1. PtPdSi2 [Pmn21], (010) surface, 5.5 Å film: vdW-DF calculated band gap 0.0 eV
2. C1 Ti1, thin (001)-oriented layer, about 13 Å thick, with Zr for the outermost Ti: PBE calculated band gap 0.0 eV
3. MnP-type PdSi: rev-vdW-DF2 calculated band gap 0.0 eV; vs observed: band gap = 0 eV (B31, a metal, no gap)
4. rock-salt CaO [Fm-3m], (110) surface, 3.4 Å film: PBE0@PBE calculated band gap 4.4 eV; vs observed: bulk CaO (Fm-3m): band gap = 7.0 eV
5. cubic CsI: PBEsol+D3 calculated band gap 3.9 eV; vs observed: band gap = 6.2 eV
6. Cd3 S1 Se2 [Imm2]: HSE06@PBE calculated band gap 1.5 eV
7. S1 Se1 W1 [P-3m1], 2D slab, 4 layers: LDA calculated band gap 0.8 eV; vs observed: S1 Se1 W1 (P3m1): optical gap = 1.89 eV (film, 1 layer, 4 K, reflectance contrast and photoluminescence)
8. YNbO4 [P2/c]: PBE0@PBE calculated band gap 6.1 eV; vs observed: YNbO4 (C2/c): optical gap = 4.4 eV (luminescence excitation spectrum)